Computed values

BNNiP [No. 187] was studied in MACE-MPA-0 (machine-learned potential) (remark: doubtful: it includes the strain energy of another functional's geometry), where its energy of formation equals 0.26 eV/atom.

AlO$_{6}$ScY$_{2}$ [No. 146] was studied in SevenNet-l3i5 (machine-learned potential), where its lowest optical phonon at the zone centre (negative if imaginary) equals 159.6 cm⁻¹.

Within GFN1-xTB (tight binding), C$_{14}$GeSn [No. 38] is found to have a mean electron mass of 0.67 m_e.

GeO$_{12}$Si$_{4}$Sn [No. 5] (biaxial ε$_{∥}$ = +1%, (001) plane) was studied in mBJ, where its theoretical smallest direct gap equals 5.758 eV.

Within PET-MAD-S 1.6 (machine-learned potential), SrAgSeBr [P4/nmm] is found to have a shear modulus (Hill average) of 13.35 GPa, a Young's modulus (Hill average) of 35.69 GPa, an elastic constant C11 of 62.13 GPa, an elastic constant C12 of 27.75 GPa, an elastic constant C13 of 27.40 GPa and an elastic constant C33 of 43.10 GPa.

Zr10V3Si [P63/mmc] was studied in PBE, where its lattice constant a equals 8.647 Å and its lattice constant c equals 8.932 Å.

Mo$_{2}$N$_{3}$Ta [No. 164] (pressure: 1.5 GPa) was studied in WC, where its density of states within about 0.2 eV of the Fermi level equals 0.516 states/eV per atom.

CrF$_{6}$FeNa$_{2}$ [No. 12] (-3% (001) biaxial strain, out-of-plane dimension fixed) was studied in PBE, where its mean distance to the nearest neighbour equals 2.101 Å, its shortest distance from F to its first shell of neighbours equals 1.960 Å and its longest distance from F to its first shell of neighbours equals 2.306 Å.

AlBNAs [Pmm2] was studied in revTPSS, where its density of states within about 0.2 eV of the Fermi level equals 0.199 states/eV per atom and its mean Fermi velocity equals 8.430 10⁵ m/s.

CN$_{2}$Nb$_{6}$ [No. 164] (biaxial ε$_{∥}$ = -2%, (0001) plane) was studied in r2SCAN, where its strain normal to the (0001) plane equals 1.795 %.

B$_{2}$CS [No. 160] (pressure: 3 GPa) was studied in LDA, where its mean electron mass equals 0.37 m_e.

Ag2TaNbS6 [Pmc21] was studied in PBE, where its theoretical band gap equals 0.46 eV.

CaNiGeH [P4/nmm] (-0.5% biaxial strain in the (100) plane) was studied in PET-OMat-S (machine-learned potential), where its volume equals 15.3 Å³/atom. Experiment gives unstrained CaNiGeH (P4/nmm) a volume of 15.52 Å³/atom (diffraction).

Within SevenNet-0+D3(BJ) (machine-learned potential), wurtzite GaP [No. 186] (uniaxial strain ∥ [11-20]: +0.5%) (remark: without LO-TO splitting) is found to have a top optical phonon of 328 cm-1. In experiments on unstrained GaP (F-43m), the highest zone-centre phonon is 364.8 cm⁻¹ (far-infrared ellipsometry).

Within PBEsol, K2S2O4ClF [Pm] (-3% uniaxial strain along [100], other dimensions held) is found to have an energy relative to the unstrained cell of 2.759 meV/atom and a uniaxial stress, positive in tension of -1.238 GPa.

O$_{8}$Ti$_{3}$Zr [No. 3] (uniaxial strain ∥ [001]: +0.8%) was studied in r2SCAN, where its longest distance from O to its first shell of neighbours equals 2.200 Å and its mean transverse strain equals -0.245 %.